Simulation summary

compound; space group; method; result; expt.
monoclinic ScCl₃; C2/m; HSE06; calculated smallest valence-to-conduction band separation at the same k-point 5.07 eV; -
huntite-type YAl₃(BO₃)₄; -; HSE06; calculated smallest valence-to-conduction band separation at the same k-point 7.42 eV; optical gap 7.5 eV (ultraviolet transmission cutoff)
Mg5Si2O8F2; P21/c; HSE06; calculated smallest valence-to-conduction band separation at the same k-point 7.08 eV; -
Zn2BeO3; Imm2; HSE06; "calculated smallest valence-to-conduction band separation at the same k-point 3.57 eV; D_calc 5.22 g/cm^3; decomposition energy ΔEd (compound minus competing phases) 76 meV per atom"; -
NiCrO4; P2/c; HSE06; "calculated smallest valence-to-conduction band separation at the same k-point 1.77 eV; D_calc 5.05 g/cm^3; decomposition energy ΔEd (compound minus competing phases) 243 meV per atom"; -
pyrochlore Lu₂Mn₂O₇; -; HSE06; "calculated smallest valence-to-conduction band separation at the same k-point 2.86 eV; D_calc 8.09 g/cm^3; decomposition energy ΔEd (compound minus competing phases) -26 meV per atom"; -
monoclinic Ba₂GeTe₂Se₂; P2₁/m; HSE06; calculated smallest valence-to-conduction band separation at the same k-point 1.57 eV; -
cubic Ni₇O₈; Fm3̄m; r2SCAN; calculated smallest valence-to-conduction band separation at the same k-point 1.11 eV; -
MgCr2Se4; Fd-3m; HSE06; calculated smallest valence-to-conduction band separation at the same k-point 2.11 eV; -
RbGe3As3; Pnma; HSE06; calculated smallest valence-to-conduction band separation at the same k-point 1.52 eV; -
rhombohedral LuBi₃O₆; R3̄; HSE06; calculated smallest valence-to-conduction band separation at the same k-point 3.58 eV; -
monoclinic AgIn₂AsSe₂; Cm; HSE06; "calculated smallest valence-to-conduction band separation at the same k-point 0.59 eV; calculated fundamental gap including spin–orbit effects 0.54 eV"; -